Calculated properties

Calculations on a 2D slab of tantalum tungsten sulfide (TaWS4) with DFT-PBEsol yield an average DOS within approximately ±0.2 eV of the Fermi level of 0.412 states/eV per atom.
With DFT (r2SCAN), we obtain for rhombohedral Zn2SnSiO6 (R3, #146) a me* of 0.27 m0.
With MACE-MPA-0 (machine-learned potential), we obtain for Li2NbBiO6 (R3) (+1.2% biaxial strain in the (0001) plane) an elastic strain energy of 2.439 meV per atom and a mean in-plane stress (negative in compression) of 2.562 GPa.
Calculations on YInN2 (C2/m) (+2% uniaxial strain along [100], other dimensions held) with MACE-MPA-0 (machine-learned potential) yield an elastic strain energy of 5.007 meV per atom and a uniaxial stress (tension positive) of 5.656 GPa.
Calculations on cubic Ta-Mn-Co-Al compound TaMnCoAl (F-43m, #216) (under uniaxial strain of +1.5% in the [110] direction) with MACE-MPA-0 (machine-learned potential) yield an average volume per atom of 13.2 Å^3/atom.
Calculations on AuCu3-type YSn3 (Pm-3m) with CHGNet 0.3.0 (machine-learned potential) (remark: without LO-TO splitting) yield an ω_max(Γ) of 59 cm^-1.
Calculations on rhombohedral Ga4PAs2Sb (R3m, #160) (+1% isotropic strain within the (0001) plane) with PET-OMAD-S (machine-learned potential) yield an elastic strain energy of 1.902 meV per atom and a mean in-plane stress (negative in compression) of 1.281 GPa.
With PBE+D3, we obtain for Al4Se3S (P3m1) (remark: doubtful: it includes the strain energy of another functional's geometry) an E_form of -0.76 eV per atom.
With DFT-PBEsol, we obtain for monoclinic palladium platinum cobalt oxide (PdPt2Co3O6) (C2/m, #12) an average volume per atom of 10.1 Å^3/atom.
With GFN1-xTB (tight binding), we obtain for W3MoSe8 (Pmm2) (+3% biaxial strain in the (010) plane, other dimensions held) a me* of 0.85 m0.
With r2SCAN+D3(BJ), we obtain for monoclinic W3MoS2Te6 (Pm, #6) an a-axis length of 6.257 angstrom, a unit-cell edge length b of 3.385 angstrom, a cell length c of 13.77 angstrom, a ρ of 8.412 g/cm3, an average nearest-neighbor distance of 2.588 angstrom and a β angle of the conventional unit cell of 90.03 degrees.
Calculations on orthorhombic ordered Sc0.75Al0.25N (Pmmm, #47) with r2SCAN+rVV10 yield a calculated energy gap of 0.67 eV.
With SevenNet-0 (machine-learned potential), we obtain for trigonal strontium calcium oxide (Sr2CaO3) (P-3m1, #164) (+1.2% isotropic strain within the (0001) plane) (remark: without LO-TO splitting) an ω_max(Γ) of 409 cm^-1.
Calculations on alpha-BeBr2 (under uniaxial strain of -2.4% in the [001] direction) with PET-OMat-S+D3(BJ) (machine-learned potential) yield an average volume per atom of 26.0 Å^3/atom. In experiments on unstrained BeBr2 (Ibam), the volume is 26.77 Å³/atom (diffraction).
Calculations on monoclinic tantalum molybdenum nitride (TaMo5N6) (C2/m, #12) with DFT-PBEsol yield a minimum distance from Ta to its nearest neighbors of 2.165 angstrom and a longest center-to-vertex distance in the Ta coordination polyhedron of 2.176 angstrom.
With DFT-PBEsol, we obtain for orthorhombic copper tantalum sulfide (CuTaS3) (Pnma, #62) (+1% isotropic strain within the (001) plane) a calculated smallest valence-to-conduction band gap at the same k-point of 0.436 eV. As measured, unstrained CuTaS3 (Pnma) has a band gap of 1.24 eV (photoluminescence).
With DFT (r2SCAN), we obtain for tetragonal Li3PS4 (I-42m, #121) a me* of 1.14 m0.
Calculations on SnSi6Ge7 (R3) (-1.6% biaxial strain in the (0001) plane) with DFT-PBEsol (remark: doubtful) yield an elastic strain energy of 6.840 meV per atom.
Calculations on lonsdaleite Ge (biaxially strained by -2.4% in the (10-10) plane, cell otherwise fixed) with DFT-PBEsol yield an average nearest-neighbor distance of 2.418 angstrom, a minimum distance from Ge to its nearest neighbors of 2.418 angstrom and a longest center-to-vertex distance in the Ge coordination polyhedron of 2.430 angstrom.
With DFT-PBEsol, we obtain for CuAl3 (P-3m1) an average volume per atom of 14.8 Å^3/atom.
Calculations on Ni2ZnGa (Pmm2) (+0.75% uniaxial strain along [001]) with DFT-PBE yield a calculated energy gap of 0.00 eV.
Calculations on monoclinic gallium aluminum nitride (Ga2AlN3) (C2/c, #15) (at the lattice parameters of Sc2AlN3) with DFT-PBEsol yield a calculated smallest valence-to-conduction band gap at the same k-point of 0.520 eV. As measured, Ga2AlN3 (alloy, P63mc) has a band gap of 4.09 eV (film, photoluminescence peak).
With DFT-PBEsol, we obtain for cubic Na4H3F (Pm-3m, #221) (+1% [110] uniaxial strain, lateral dimensions fixed) an elastic strain energy of 0.197 meV per atom and a uniaxial stress (tension positive) of 0.573 GPa.
With DFT (r2SCAN), we obtain for tetragonal ordered W0.5Mo0.5O3 (P4mm, #99) a ΔE relative to the P4/nmm ordered structure (100% unlike pairs) of -1.769 meV per atom.
With hybrid DFT (HSE06), we obtain for a sheet of Sn3WS4Se4 (remark: doubtful: this k-mesh is coarse for a metal) a vacuum work function of 5.37 eV.
Calculations on monoclinic zirconium titanium nitride (ZrTi5N6) (C2/m, #12) (under uniaxial strain of +2.4% in the [100] direction) with DFT-PBE yield a longest center-to-vertex distance in the N coordination polyhedron of 2.242 angstrom and a ⟨ε⊥⟩ of -0.589 %.
Calculations on trigonal ordered WS1.75Se0.25 (P3m1, #156) (sheared by +5.4% between the [1-100] and [0001] axes) with GFN1-xTB (tight binding) (remark: doubtful: this method may have relaxed the cell to another structure than the given one) yield a reciprocal of the direction-averaged inverse hole effective mass of 0.734 m0, an elastic strain energy of 0.820 meV per atom and a shear stress τ of -0.280 GPa.
Calculations on orthorhombic ordered Hf0.5Zr0.5O2 (Pmmn, #59) (under uniaxial strain of +1% in the [100] direction) with DFT (LDA) yield an average volume per atom of 10.7 Å^3/atom.
Calculations on hexagonal ordered W0.5Mo0.5Se2 (P-6m2, #187) (+2% isotropic strain within the (0001) plane) with PBE+D3(BJ) (remark: without LO-TO splitting) yield an ω_max(Γ) of 343 cm^-1.
Calculations on zinc-blende ZnSe (F-43m, #216) (biaxially strained by +1% in the (001) plane, cell otherwise fixed) with PW91 yield a calculated energy gap of 1.02 eV. Experiment gives ZnSe (F-43m) a band gap of 2.7 eV (p-type).
With TPSS, we obtain for FeSi-type RuSi an average volume per atom of 13.0 Å^3/atom.
With DFT-PBEsol, we obtain for trigonal vanadium tantalum molybdenum carbide (VTaMoC3) (P3m1, #156) an E_form of -0.35 eV per atom.